{"formula": "Na2SrMnV2O8", "sg": "P2_1/c", "case": "Be_i", "xc": "r2SCAN+U", "Be binding energy (one added atom) [eV]": 0.49, "change in cell volume induced by one extra beryllium atom [Å3]": 7.5, "change in total cell magnetisation on addition of one beryllium atom [Bohr magnetons]": 2}
{"formula": "Au8Ga (301)", "sg": "I4/mmm", "case": "slab: large", "xc": "RPBE", "DFT-RPBE COOH adsorption energy [eV]": 0.20, "DFT-RPBE HCOO adsorption energy [eV]": -0.35, "difference in adsorption energies ΔΔE_ads(COOH − HCOO) at the RPBE level [eV]": 0.55}
{"formula": "YHf3 (110)", "sg": "Pm-3m", "xc": "r2SCAN", "specific surface energy [J/m²]": 1.58}
{"formula": "CaMgGeO4", "sg": "Pnma", "xc": "r2SCAN", "degree of elongation of the equilibrium particle shape": 1.03, "equilibrium morphology flatness": 1.25, "Wulff area fraction of the main facet family [%]": 36, "average surface energy of the equilibrium crystal shape [J/m²]": 1.18, "formation energy E_f of 5 nm NPs [eV/atom]": -2.562, "degree of sphericity of the equilibrium crystal habit": 0.92}
{"formula": "W3Al2C (111)", "sg": "P4_132", "xc": "r2SCAN", "specific surface energy [J/m²]": 2.33}
{"formula": "wurtz-stannite Cu2CdSiSe4", "xc": "r2SCAN+rVV10", "formation enthalpy [eV/atom]": -0.46}
{"formula": "Y9Ga5S21", "sg": "R3", "xc": "r2SCAN", "volume [Å³/atom]": 21.2}
{"formula": "NiAuBi2", "sg": "P-3m1", "xc": "r2SCAN+rVV10", "B0 [GPa]": 95}
{"formula": "Sc4Hf3O12 (112)", "sg": "P-1", "xc": "r2SCAN", "specific surface energy [J/m²]": 1.02}
{"formula": "Hf2Ga3", "sg": "Fdd2", "experiment": "volume = 17.53 Å³/atom (diffraction)", "xc": "r2SCAN", "volume [Å³/atom]": 17.4}
{"formula": "ordered CdSe0.75S0.25", "sg": "Pmn2_1", "case": "Li_i", "xc": "a hydrogen-like model (on r2SCAN's band mass)", "remark": "a hydrogen-like estimate", "donor depth below Ec [eV]": 0.02, "depth of the deepest CTL from the closest band edge [eV]": 0.02}
{"formula": "MoHg8As7P8", "sg": "P1", "xc": "r2SCAN+rVV10", "mass per unit volume [g cm⁻³]": 7.09, "decomposition energy (negative if stable) [meV per atom]": 206, "atomisation energy per atom [eV/atom]": 2.45}
{"formula": "HfSeS", "sg": "P3m1", "xc": "the study of doping limits (r2SCAN+rVV10, against HSE06's band edges)", "n-type dopability limit below the conduction-band minimum (CBM) [eV]": -1.04}
{"formula": "Cu", "sg": "Fm-3m", "experiment": "density = 8.9 g/cm³ (fcc, 298 K), cohesive energy = 340 kJ/mol (heat of atomisation)", "xc": "r2SCAN", "mass per unit volume [g cm⁻³]": 9.23, "atomisation energy per atom [eV/atom]": 3.89, "N(EF) [per eV per atom]": 0.285}
{"formula": "Cr3C2 (011)", "sg": "Cmcm", "xc": "r2SCAN", "vacuum work function [eV]": 4.37}
{"formula": "NbFe3Ni12", "sg": "Im-3m", "xc": "r2SCAN", "maximum local moment m_max [Bohr magnetons]": 3.28, "μ0M [T]": 1.01, "absolute spin polarisation at the Fermi level [%]": 63, "ferromagnetic stabilization energy relative to the lowest competing magnetic order [meV per magnetic atom]": 34}